First-principles data

Calculations on YNi4Al in Cmmm, #65 with r²SCAN yield a V/N of 13.8 Å³/atom.
With r²SCAN+rVV10, we obtain for C6H14Ge3N2O6 in P21212, #18 a V/N of 9.2 Å³/atom. When it is measured, the volume is 9.65 Å³/atom (295 K, diffraction).
With r²SCAN, we obtain for YNi2Sn2 in C2/m, #12 a V/N of 19.4 Å³/atom.
With r²SCAN, we obtain for Hf2NbAg in P4/mmm a V/N of 19.8 Å³/atom.
With r²SCAN, we obtain for Y3Mg4Ni4 in Immm, #71 a V/N of 19.4 Å³/atom.
With r²SCAN, we obtain for Cu3(PF6)F6 in Im-3m a V/N of 13.3 Å³/atom.
Calculations on Rb2PdBr5 in P4/mmm, #123 with r²SCAN+rVV10 yield a V/N of 34.0 Å³/atom.
Calculations on Y5Co2Au2 in P-1, #2 with r²SCAN yield a V/N of 23.2 Å³/atom.